Computed values

Experiment gives unstrained CeNi4Cd (F-43m) a volume of 14.72 Å³/atom (diffraction). According to PBE, cubic CeNi4Cd (F-43m, no. 216) (+0.75% uniaxial deformation along [001]) has a mean atomic volume of 14.9 Å^3/atom. In experiments on unstrained WSe2 (P63/mmc), the volume is 20.15 Å³/atom (diffraction). According to LDA, 2H-WSe2 (+0.5% isotropic strain within the (0001) plane) has a mean atomic volume of 19.7 Å^3/atom. According to PBE, KLaZr2O6 (Amm2) (at 4 GPa) has a mean atomic volume of 14.1 Å^3/atom. At the PBEsol level, orthorhombic SnH4 (Cmcm, no. 63) shows a mean atomic volume of 10.3 Å^3/atom. According to PBEsol, monoclinic Ti4AlSiC2 (Pm, no. 6) (at 15 GPa) has a mean atomic volume of 12.1 Å^3/atom. At the PBE level, orthorhombic TeMoO6 (Pmm2, no. 25) shows a mean atomic volume of 14.1 Å^3/atom. At the GFN1-xTB (tight binding) level, rhombohedral ordered BiTe0.25Se0.75 (R-3m, no. 166) (+2% isotropic strain within the (0001) plane) (remark: doubtful: it relaxed to a cell whose proportions differ from the given one's by over 8%) shows a mean atomic volume of 25.8 Å^3/atom. According to PET-OMat-S (machine-learned potential), cubic FeCo3 (Pm-3m, no. 221) has a mean atomic volume of 11.1 Å^3/atom. According to PBE, BaZrNi10 (P6/mmm) (-1% biaxial strain in the (0001) plane) has a mean atomic volume of 13.7 Å^3/atom. According to SevenNet-l3i5 (machine-learned potential), tetragonal ThNi2Ge2 (I4/mmm, no. 139) has a mean atomic volume of 17.0 Å^3/atom. According to PBE+D3(BJ), Zr2S3Se (P3m1) (remark: doubtful) has a mean atomic volume of 22.4 Å^3/atom. As measured, Gd2O3 (Ia-3) has a volume of 15.70 Å³/atom (diffraction). At the PBE level, hexagonal Gd2O3 (P6/mmm, no. 191) shows a mean atomic volume of 19.8 Å^3/atom. At the PBE level, Fe3Co2Ni (Cmmm) (+3% biaxial strain in the (001) plane) shows a mean atomic volume of 11.5 Å^3/atom. At the PET-MAD-S 1.6 (machine-learned potential) level, In2AlSb2As (P3m1) (+1.2% biaxial strain in the (0001) plane) shows a mean atomic volume of 31.3 Å^3/atom. According to MACE-MPA-0 (machine-learned potential), rhombohedral CuSbSe2 (R3m, no. 160) (at 0.5 GPa) has a mean atomic volume of 26.5 Å^3/atom. According to r²SCAN, rhombohedral Pb4Sn3Se7 (R-3m, no. 166) (+2% isotropic strain within the (0001) plane) has a mean atomic volume of 28.9 Å^3/atom. Experiment gives Pb (P63/mmc) a volume of 29.31 Å³/atom (diffraction). At the PET-MAD-S 1.6 (machine-learned potential) level, hexagonal close-packed Pb shows a mean atomic volume of 31.3 Å^3/atom. According to PBE+D3(BJ), rhombohedral ordered In0.5Ga0.5Se0.5Te0.5 (R3m, no. 160) has a mean atomic volume of 29.4 Å^3/atom. At the SCAN level, trigonal Hf2Zr3TaN6 (P3m1, no. 156) shows a mean atomic volume of 11.5 Å^3/atom. According to rev-vdW-DF2, hexagonal TlNbSe2Te2 (P-6m2, no. 187) has a mean atomic volume of 25.7 Å^3/atom. According to PBE+D3(BJ), trigonal ordered In0.25Ga0.75Se0.625S0.375 (P3m1, no. 156) (-1.5% isotropic strain within the (0001) plane) has a mean atomic volume of 23.8 Å^3/atom. According to PBE+U, Ba3InCoO6 (R-3c) has a mean atomic volume of 15.5 Å^3/atom. As measured, CdSe (P63mc) has a volume of 28.05 Å³/atom (diffraction). At the r²SCAN+D3(BJ) level, hexagonal CdSe (P-6m2, no. 187) shows a mean atomic volume of 23.2 Å^3/atom. As measured, ZnSiO3 (C2/c) has a volume of 11.05 Å³/atom (diffraction). At the vdW-DF-C09 level, rhombohedral ZnSiO3 (R3m, no. 160) shows a mean atomic volume of 10.1 Å^3/atom. According to PBEsol, trigonal FePtNi (P3m1, no. 156) has a mean atomic volume of 12.6 Å^3/atom. According to PBE+D3(BJ), orthorhombic Ga3Sb2As (Imm2, no. 44) has a mean atomic volume of 26.8 Å^3/atom. According to MACE-MPA-0 (machine-learned potential), trigonal Zn6SSe4Te (P3m1, no. 156) has a mean atomic volume of 24.1 Å^3/atom. At the PBEsol level, tetragonal Cd3S2Te (I-4m2, no. 119) shows a mean atomic volume of 27.5 Å^3/atom. At the r²SCAN+rVV10 level, orthorhombic ScNbZr2F6 (Amm2, no. 38) (at 3 GPa) shows a mean atomic volume of 13.4 Å^3/atom. Measurements on SrCaSn (Pnma) find a volume of 35.12 Å³/atom (diffraction). At the PET-OMAD-S (machine-learned potential) level, orthorhombic SrCaSn (Pnma, no. 62) shows a mean atomic volume of 33.6 Å^3/atom. According to MACE-MPA-0 (machine-learned potential), orthorhombic ordered In0.75Ga0.25Te0.5Se0.5 (F222, no. 22) has a mean atomic volume of 30.5 Å^3/atom. According to PBE, Hf3Si3N8 (R-3m) has a mean atomic volume of 11.0 Å^3/atom.